First-principles data

We ran r2SCAN on K2CoC2O6 (R-3m) and found that its largest atomic magnetic moment is 2.59 μ_B, its volume magnetization μ0M is 0.00 T and its min(E_non-FM) − EFM is -12 meV per magnetic atom. In the lab, FePO4 (Pnma) shows an ordered moment of 4.15 μB (for Fe, at 2 K, by neutron diffraction, on a powder). We ran HSE06 on CrVO4-type FePO4 and found that its largest atomic magnetic moment is 4.01 μ_B, its volume magnetization μ0M is 0.00 T and its min(E_non-FM) − EFM is -16 meV per magnetic atom.